Simulation summary

Within r2SCAN meta-GGA, TaScP2 (P63/mmc) is found to have a volume per atom of 17.0 Å3/atom.
Within r²SCAN+D4, AsOI (P21) is found to have a density of 4.48 g/cm^3 and a formation energy ΔE_cp relative to the most competing phases of 27 meV atom⁻¹.
Cs2PdI6 (I4/mmm) was studied in HSE06 hybrid DFT, where its calculated minimum direct band gap equals 1.30 eV.
Within r²SCAN+rVV10, Tl4BaI6 (I4/mmm) is found to have a bulk modulus B_0 of 21 GPa.
OsSbSe (P21/c) was studied in HSE06 hybrid DFT, where its calculated band gap equals 1.79 eV.
SnKCl3 (R3c) was studied in r²SCAN+rVV10, where its calculated band gap equals 3.72 eV.
Within r²SCAN+D4, α-HfNBr is found to have a density of 7.05 g/cm^3 and a formation energy ΔE_cp relative to the most competing phases of 11 meV atom⁻¹.
Within r²SCAN+rVV10, Ge5Te2 (P-4m2) is found to have a volume per atom of 27.1 Å3/atom.
AgCd2IO6 (R3) was studied in r2SCAN meta-GGA, where its volume per atom equals 13.5 Å3/atom.
Within r²SCAN+U, rhombohedral LaFeO3 (R-3c) is found to have a volume per atom of 12.2 Å3/atom. Measurements on LaFeO3 (Pnma) find a volume of 12.10 Å³/atom (50 K, diffraction).
ReInNa2O6 (P21/c) was studied in r2SCAN meta-GGA, where its volume per atom equals 11.8 Å3/atom.
Cs2SnF4 (Fmm2) was studied in r2SCAN meta-GGA, where its volume per atom equals 25.2 Å3/atom.
Within r²SCAN+rVV10, LaPSeS3 (P21/c) is found to have a formation energy ΔE_cp relative to the most competing phases of 26 meV atom⁻¹.
Within r²SCAN+rVV10, YTe5 (P4/nmm) is found to have a volume per atom of 31.2 Å3/atom.
B2 TlCl was studied in r2SCAN meta-GGA, where its density equals 7.04 g/cm^3, its formation energy ΔE_cp relative to the most competing phases equals -187 meV atom⁻¹ and its cohesive energy (E_coh) equals 2.87 eV atom⁻¹. In the lab, it shows a density of 7 g/cm³ (CsCl type (B2)) and a cohesive energy of 2.639 eV per atom.
In2DyLiF6 (R3m) was studied in r2SCAN meta-GGA (remark: 4f levels left out), where its calculated band gap equals 3.32 eV.